Calculated properties

TaVC2 (R3m) by PBEsol => density 8.568 g/cm³, mean distance to the nearest neighbour 1.973 Å, lattice constant a 3.278 Å, lattice constant c 15.99 Å, mean distance from the V site to its 4 nearest neighbours 1.951 Å
AuCu3-type MgPd3 by PBEsol => density 9.575 g/cm³, mean distance to the nearest neighbour 2.762 Å, lattice constant a 3.906 Å, mean distance from the Mg site to its 12 nearest neighbours 2.762 Å
RbAg3Br4 (Pm-3m) by PBEsol => density 5.703 g/cm³, mean distance to the nearest neighbour 2.982 Å, lattice constant a 5.964 Å, mean distance from Rb to its 6 nearest neighbours 2.982 Å, mean distance from Ag to its 6 nearest neighbours 2.982 Å
HfWNb2N4 (P-6m2) by PBEsol => density 11.91 g/cm³, mean distance to the nearest neighbour 2.172 Å, lattice constant a 2.968 Å, lattice constant c 11.04 Å, mean distance from the W site to its 6 nearest neighbours 2.159 Å
SrSn3Te4 (Pm-3m) by PBEsol => density 6.089 g/cm³, mean distance to the nearest neighbour 3.192 Å, lattice constant a 6.384 Å, mean distance from Sn to its 6 nearest neighbours 3.192 Å, mean distance from Sr to its 6 nearest neighbours 3.192 Å
K4HgP2 (R-3m) by PBEsol => density 2.847 g/cm³, mean distance to the nearest neighbour 2.892 Å, lattice constant a 5.610 Å, lattice constant c 26.90 Å, mean distance from the Hg site to its 2 nearest neighbours 2.389 Å; vs expt.: a = 5.671, c = 26.977 Å (diffraction)
AgInTe2 (I-42d) by PBEsol => density 6.014 g/cm³, mean distance to the nearest neighbour 2.761 Å, lattice constant a 6.429 Å, lattice constant c 12.77 Å, mean distance from the Ag site to its 4 nearest neighbours 2.745 Å; vs expt.: density = 6.12 g/cm³ (chalcopyrite, X-ray), a = 6.406 Å (chalcopyrite)
WRu2Pt (Fm-3m) by PBEsol => density 16.62 g/cm³, mean distance to the nearest neighbour 2.662 Å, lattice constant a 6.146 Å, mean distance from the Pt site to its 8 nearest neighbours 2.662 Å
TaNbAg2 (P4/mmm) by PBEsol => density 12.06 g/cm³, mean distance to the nearest neighbour 2.770 Å, lattice constant a 2.770 Å, lattice constant c 8.786 Å, mean distance from the Ag site to its 13 nearest neighbours 2.965 Å
tungsten aluminum boride MAB phase by PBEsol => density 10.67 g/cm³, mean distance to the nearest neighbour 2.160 Å, lattice constant a 3.194 Å, lattice constant b 13.92 Å, lattice constant c 3.104 Å, mean distance from the W site to its 6 nearest neighbours 2.357 Å; vs expt.: a = 3.202, b = 13.906, c = 3.102 Å (single crystal, 293 K, single-crystal diffraction, on the paper's own axes)
BeTaSi (P63/mmc) by PBEsol => density 9.577 g/cm³, mean distance to the nearest neighbour 2.297 Å, lattice constant a 3.655 Å, lattice constant c 6.535 Å, mean distance from the Ta site to its 12 nearest neighbours 2.669 Å
NbCu2Al (Fm-3m) by PBEsol => density 7.438 g/cm³, mean distance to the nearest neighbour 2.616 Å, lattice constant a 6.042 Å, mean distance from the Cu site to its 8 nearest neighbours 2.616 Å